Calculated properties

r²SCAN predicts that the point defect Ag_Mg in ordered Mg₀.₅Zn₀.₅Se (space group I-42d, #122) (1 out of 8) has a calculated widest band gap in the vicinity of the Fermi level of 2.148 eV and a calculated gap between the highest occupied and lowest unoccupied levels of 0.000 eV.

PBEsol gives ordered Sc₀.₂₅In₀.₅Al₀.₂₅N (space group P3m1, #156) a calculated widest band gap in the vicinity of the Fermi level of 0.955 eV and a calculated gap between the highest occupied and lowest unoccupied levels of 0.955 eV.

r2SCAN+D3(BJ) predicts that the point defect Te_Se (site 3 of 4) in ordered In₀.₇₅Ga₀.₂₅Se (space group R3m, #160) (1 out of 16) has a substitution energy E_sub of 0.4 eV.

r2SCAN+rVV10 gives the point defect Cr_Co in PtCoF₆ (space group R-3, #148) (1 out of 4) a M_tot per cell of 11 μB and a largest local spin magnetic moment μ_spin of 2.700 μB.

HSE06 gives the (110) surface plane of ordered Hf₁.₅Ti₀.₅Pd (space group P4mm, #99) (6.8 Å thick) a work function of 3.9 eV.

r2SCAN+D3(BJ) predicts that the (110) surface plane of ordered GaP₀.₅Sb₀.₅ (space group I-42d, #122) (12.3 Å thick) has a calculated electronic band gap of 1.0 eV.

GFN1-xTB (tight binding) gives Ge₃Si₈C (space group Cm, #8) a density of states N(E) averaged over approximately EF ± 0.4 eV of 0.114 states/eV per atom.

HSE06 predicts that the point defect S_Se in Al₂MgSe₄ (space group P-42m, #111) (1 out of 16) has a lattice constant a of 5.442 Å, a cell length c of 5.942 Å, an average distance from the impurity site to the 3 nearest atoms of 2.345 Å and a volume change per atom of -0.892 %.

r²SCAN gives GaNi₂Fe₄Mn (space group Amm2, #38) (remark: doubtful) a highest Gamma-point phonon wavenumber of the calculated cell of 294.3 1/cm and a mixing enthalpy with respect to P-6m2 MnFe₆Ga and P-6m2 MnNi₆Ga of -8.312 meV/atom.

HSE06 predicts that the (110) surface of Pt2Ni8Ga (space group C2/m) (3.5 Å film) (remark: doubtful: it includes the strain energy of another functional's geometry) has a γ_surf of 1.8 J/m2.

rVV10 gives TiBr2I (space group Amm2) (remark: doubtful: the average over energy may be far from the value at the Fermi level itself, and can even change the other way) a density of states N(E) averaged over approximately EF ± 0.4 eV of 0.878 states/eV per atom.

PBEsol gives the (110) surface plane of AlMg₃Sr₄ (space group P4/mmm, #123) (14.3 Å thick) a calculated electronic band gap of 0.0 eV.

PBEsol gives Ti2Au (space group I4/mmm) a density of states N(E) averaged over approximately EF ± 0.4 eV of 0.780 states/eV per atom.

PBEsol predicts that a neutral Sr-on-Ba antisite in BaSr (space group P63/mmc) (36-atom cell) has a density of states N(E) averaged over approximately EF ± 0.4 eV of 1.512 states/eV per atom.

r2SCAN+D4 gives the point defect Ga_As× in ordered GaP₀.₅As₀.₂₅Sb₀.₂₅ (space group Pm, #6) (32-atom supercell, referenced to the pure elements) (remark: doubtful: it includes the strain energy of another functional's geometry) an energy of formation of 1.8 eV.

PBEsol gives BaPdP (space group I41md) an elastic modulus C33 of 137.5 GPa, an elastic modulus C44 of 33.66 GPa, a Poisson's ratio νH in the Hill approximation of 0.319, a polycrystalline longitudinal sound velocity of 4.251 km s⁻¹, a polycrystalline shear wave velocity of 2.192 km s⁻¹ and a θD from the mean sound velocity of 256.6 K.

rev-vdW-DF2 gives the (001) surface of TaNbGe (space group Pnma) (16.9 Å film) a work function of 4.5 eV.

TM gives the (010) surface of In5PAs3Sb (space group Imm2) (8.7 Å film) an electron affinity of 3.9 eV.

PBEsol predicts that HfGe2 (space group Cmcm) has a volume per atom of 17 Å³ per atom. Experiment gives it a volume of 18.03 Å³/atom (diffraction).

BEEF-vdW predicts that the point defect Zn_Fe (next to 8 Fe) in D03 AlFe₃ (1 out of 24) (remark: doubtful: it includes the strain energy of another functional's geometry) has a substitution energy E_sub of 0.6 eV.

r²SCAN predicts that Al₃Au₈La₃ (space group P-1, #2) has a density of states N(E) averaged over approximately EF ± 0.4 eV of 0.485 states/eV per atom.

r²SCAN predicts that S substituting for N in HfTiN (space group P3m1) (1 in 9) has a density of states N(E) averaged over approximately EF ± 0.4 eV of 0.618 states/eV per atom.

r²SCAN gives As substituting for P in SrTiP2O8 (space group C2/c) (1 in 8) (remark: doubtful: the cell isn't fully relaxed) a substitution energy E_sub of 4.2 eV.

r²SCAN gives the point defect Ir_Ge× in AlIr₂Mn₂Ti₂Ge (space group P-4m2, #115) (32-atom supercell, referenced to the pure elements) an energy of formation of 0.5 eV.

TPSSh gives S substituting for O in CaBiO2I (space group Cmcm) (1 in 12) a calculated widest band gap in the vicinity of the Fermi level of 3.472 eV and a calculated gap between the highest occupied and lowest unoccupied levels of 3.472 eV.

r2SCAN+rVV10 gives Sr3PtIn3Sn2 (space group P31m) a density of states N(E) averaged over approximately EF ± 0.4 eV of 0.380 states/eV per atom.

PBEsol predicts that the point defect V_Sn× (6-fold site) in ordered K₀.₅Na₀.₅SnCl₃ (space group R3, #146) (40 atoms per supercell) has a calculated widest band gap in the vicinity of the Fermi level of 1.063 eV and a calculated gap between the highest occupied and lowest unoccupied levels of 0.521 eV.

r²SCAN predicts that the (110) surface plane of Sc₅GeTe₄ (space group I4/m, #87) (12.9 Å thick) has a ⟨dNN⟩ of 2.760 Å, a film thickness t from the outermost nuclear positions of 12.04 Å and a minimum interatomic distance of 2.586 Å.

SG4 predicts that the point defect Zr_Hf (site 1 of 3) in Zn₄RuHf₅ (space group P4/mmm, #123) (1 out of 20) has a substitution energy E_sub of -0.2 eV.

r²SCAN gives the (001) surface plane of La₃PAs₂ (space group Immm, #71) (12.9 Å thick) (remark: doubtful: the gap is so narrow that the bands may be crossed or inverted) a calculated electronic band gap of 0.0 eV.

PBEsol predicts that the (101) surface plane of Zn₅Zr₄Ca (space group P4/mmm, #123) (9.9 Å thick) has a work function of 3.8 eV.

MACE-MPA-0 (machine-learned potential) gives the (001) surface plane of ZrSi₂O₆ (space group C2/c, #15) (7.6 Å thick) a γ_surf of 1.6 J/m2.